First-principles data

Q: What does r2SCAN+D3(BJ) give for a neutral S vacancy (site 7 of 10) in TiSn3NbS10 [P3m1] (45-atom cell)?
A: The average nearest-neighbor outward relaxation at the defect site is 0.383 Å and the maximum atomic displacement in the host lattice is 0.423 Å.

Q: What does SCAN give for Fe3Co5 [P3m1]?
A: The N(E) within ~0.4 eV of EF is 0.870 states/eV per atom, the degree of spin polarisation around EF is -69.77 % and the largest atomic spin magnetic moment is 2.765 μB.

Q: What does hybrid DFT (HSE06) give for a (1 0 0)-oriented surface of TaLa₂N₃O [Immm] (5.9 Å film)?
A: The electron affinity χ is 1.8 eV.

Q: What does DFT (r2SCAN) give for a Ge atom occupying a Cu lattice site (Ge_{Cu}) in chalcopyrite CuBSe₂ (1 in 10)?
A: The substitutional energy is 3.4 eV.

Task: estimate the r2SCAN-L result for Mg2Fe3P [R-3m] (remark: not the ground state).
Answer: N(E) within ~0.4 eV of EF 0.679 states/eV per atom, degree of spin polarisation around EF -42.58 % and largest atomic spin magnetic moment 1.934 μB

Q: What does hybrid DFT (HSE06) give for a (1 1 0)-oriented surface of CuTi₃ [P4/mmm] (8.1 Å film)?
A: The N(E) within ~0.2 eV of EF is 0.942 states/eV per atom.

Q: What does DFT (PBEsol) give for CoSi [R3̄m]?
A: The N(E) within ~0.4 eV of EF is 0.700 states/eV per atom, the degree of spin polarisation around EF is -34.53 %, the elastic stiffness coefficient c11 is 291.8 GPa, the elastic stiffness coefficient c12 is 210.7 GPa, the elastic stiffness coefficient c13 is 172.9 GPa and the elastic stiffness coefficient c33 is 319.8 GPa.

Task: estimate the OFR2 result for NaSO₂Br [P2₁/m] (remark: doubtful: it includes the strain energy of another functional's geometry).
Answer: E_f -1.3 eV/atom

Q: What does HISS give for the (100) surface of Ba2TbNbO6 [I4/m] (5.9 Å film)?
A: The electron affinity χ is 1.1 eV.

Task: estimate the hybrid DFT (HSE06) result for a Sb atom occupying a Pb lattice site (Sb_{Pb}) in HfPbO₃ [P2₁/m] (12.5% Sb).
Answer: calculated maximum gap around the Fermi energy 2.879 eV and calculated E_gap (HOMO-LUMO) 0.000 eV
As measured, undoped HfPbO3 (perovskite, Pbam) has a band gap of 3.4 eV (optical measurement).

Task: estimate the PET-OMat-S (machine-learned potential) result for NiBa₂F₆ [P3̄m1].
Answer: elastic stiffness coefficient c44 29.56 GPa, Poisson's ratio (Voigt–Reuss–Hill average) 0.307, longitudinal wave velocity of the polycrystalline aggregate 4.485 km/s, polycrystalline shear wave velocity 2.366 km/s and θD from the mean sound velocity 319.5 K

Q: What does DFT (PBEsol) give for the (11-20) surface of Ge2Si7C [R3m] (3.7 Å film) (remark: doubtful: the gap is so narrow that the bands may be crossed or inverted)?
A: The calculated band gap is 0.1 eV.